Simulation summary

crystal	space group	system	method	remark	result	expt.
baddeleyite-type titania	P2_1/c	-	GLLB-SC	doubtful	electron effective mass 2.55 electron masses	TiO2 (anatase, I41/amd): electron mass 1 m_e (smallest effective mass, slightly oxygen-deficient)
HfNi4Hg	F-43m	-	GGA-PBEsol	-	formation energy -0.38 eV per atom	-
Ba2ZnO3	Immm	-	GGA-PBEsol	-	volume 17.1 Å³ per atom	Ba2ZnO3 (C2/c): volume 17.36 Å³/atom (diffraction)
Nb4VRh5	P4/mmm	-	r²SCAN	-	density of states within about 0.2 eV of the Fermi level 0.867 states/eV per atom	-
VPtGa	Cmcm	-1.5% uniaxial strain along [010]	HSE	-	magnetic moment 0.00 μB per atom	-
CoRh3Cu4Al8	Imm2	-0.75% biaxial strain in the (001) plane	HSE	-	calculated band gap 0.00 eV	-
ordered Si0.5Sn0.5	I-4	-0.8% biaxial strain in the (001) plane	r²SCAN	-	volume 26.6 Å³ per atom	-
InAlO3	R3c	-1.5% biaxial strain in the (0001) plane	r²SCAN	-	electron effective mass 0.32 electron masses	-
Sb2SeS2	-	sheet, -1.5% biaxial strain in its plane	r²SCAN	-	hole mass (harmonic mean over directions) 0.737 m_e; energy relative to the unstrained cell 2.315 meV/atom; mean in-plane stress, positive in tension -0.538 N/m	-
CrMnSb2O8	Cmmm	-	r²SCAN	-	volume 11.0 Å³ per atom	-
MnRhAsO	Pmmn	spins parallel	r²SCAN	doubtful	spin polarisation near the Fermi level 27.51 %	-
Sn8Se5STe2	F222	-	PET-MAD-S 1.6 (machine-learned potential)	-	lowest optical phonon at the zone centre (negative if imaginary) -86.09 cm⁻¹	-
Zr4RuSi4	C2/m	-	r²SCAN	-	density 6.221 g/cm³; mean distance to the nearest neighbour 2.558 Å; lattice constant a 9.875 Å; lattice constant b 3.811 Å; lattice constant c 8.694 Å; β of the conventional cell 109.3 °	-
Mn3FeAl4	P4/mmm	-4.5% uniaxial strain along [001], other dimensions held	GGA-PBEsol	-	density of states within about 0.2 eV of the Fermi level 0.840 states/eV per atom; spin polarisation near the Fermi level -72.28 %; largest spin moment on one atom 1.941 μB; magnetocrystalline anisotropy (positive for an easy axis) 0.101 meV/atom; magnetocrystalline anisotropy per volume (positive for an easy axis) 1.385 MJ/m³; orbital moment of the most magnetic element 0.047 μB	-
AgAlTe2	I-42d	-1.5% biaxial strain in the (100) plane	GGA-PBEsol	-	volume 29.5 Å³ per atom	unstrained AgAlTe2 (I-42d): volume 29.31 Å³/atom (diffraction)
NiAs-type VS	P63/mmc	at 2.5 GPa	HSE	-	calculated band gap 0.00 eV	-
La2Ir3PdSi4	P-4m2	-	GGA-PBEsol	-	density of states within about 0.2 eV of the Fermi level 0.612 states/eV per atom; shear modulus (Hill average) 49.95 GPa; Young's modulus (Hill average) 136.3 GPa; elastic constant C11 238.9 GPa; elastic constant C12 112.4 GPa; elastic constant C13 140.6 GPa	-
Ta5Ni	P4/mmm	-	r²SCAN	-	density of states within about 0.2 eV of the Fermi level 1.124 states/eV per atom	-
YHfNi2	P4/mmm	-	revTPSS	doubtful: it includes the strain energy of another functional's geometry	formation energy -0.38 eV per atom	-
distorted-rutile niobium dioxide	I4_1/a	+1% biaxial strain in the (001) plane, other dimensions held	DSH	-	calculated band gap 1.54 eV	unstrained NbO2 (I41/a): band gap 0.88 eV
SrAuSn3	I4mm	-	GGA-PBEsol	-	volume 27.1 Å³ per atom	-
TaAu2	Immm	-	TM	-	density of states within about 0.2 eV of the Fermi level 0.411 states/eV per atom; mean Fermi velocity 4.556 10⁵ m/s	-
Mn2CoN	P-6m2	on the lattice of Mn2IrN	r²SCAN	-	magnetic moment 1.89 μB per atom	-
Ga3AlNSb3	R3m	-	SevenNet-l3i5 (machine-learned potential)	-	formation energy 0.02 eV per atom	-